First-principles data

Crystal; Space group; Case; Method; Remark; Result; experimental value
MnPt2Sb; I4/mmm; on the lattice of MnRh2Sb; DFT-HSE06; -; "density of states within about 0.2 eV of the Fermi level 0.315 states/eV per atom; spin polarisation near the Fermi level 7.36 %; largest spin moment on one atom 4.315 μB"; -
Ba4CuAgAu2O8; I4/mmm, #139; under 10 GPa; DFT-r2SCAN; -; change in volume -9.828 %; -
Rb2CdGeO4; I-4, #82; -; MACE-MPA-0 (machine-learned potential); without LO-TO splitting; top optical phonon 699 cm⁻¹; -
MnNi5In4; P4/mmm, #123; -; DFT (LDA); -; net moment 0.39 μB per atom; -
Fe2MnPd; Fm-3m; at 15 GPa; DFT-PBEsol; doubtful; "density of states within about 0.2 eV of the Fermi level 1.740 states/eV per atom; spin polarisation near the Fermi level -16.17 %"; -
C6At6; P2_1/c, #14; -; SCAN+rVV10; -; volume 26.2 Å³ per atom; -
Zr3Ta3In2; I4mm; -; DFT-r2SCAN; -; energy of formation -0.14 eV per atom; -
epsilon-niobium mononitride; P6_3/mmc, #194; under 6 GPa; SCAN; -; volume 10.6 Å³ per atom; NbN (Fm-3m) at ambient pressure: volume = 10.50 Å³/atom (diffraction)
chromium thiochloride (CrSCl); Pmmn, #59; (001) in-plane biaxial strain of +1%; HSEsol; -; net moment 1.00 μB per atom; -
LaZnGeI; R-3m, #166; (0001) in-plane biaxial strain of +1.2%; rev-vdW-DF2; -; theoretical smallest direct gap 0.524 eV; -
Sr2Ti2O5; Pmmm; -; PET-OMat-S (machine-learned potential); -; volume 13.6 Å³ per atom; -
CdTiPt6; P4/mmm, #123; -; DFT-PBEsol; -; energy of formation -0.59 eV per atom; -
Ni8CuAu3; P-6m2, #187; under 1.5 GPa; GAM; doubtful; net moment 0.36 μB per atom; -
In4Ga2AlP7; R3m, #160; ε_[1-100] = -0.5%, uniaxial; DFT-HSE06; -; theoretical band gap 1.58 eV; -
YMn2SnSi; I4mm, #107; ε_[110] = +1%, uniaxial; DFT-r2SCAN; -; "density of states within about 0.4 eV of the Fermi level 0.521 states/eV per atom; largest spin moment on one atom 2.613 μB"; -
BaPd2P2; C2/m, #12; under 3 GPa; DFT-r2SCAN; -; volume 18.9 Å³ per atom; -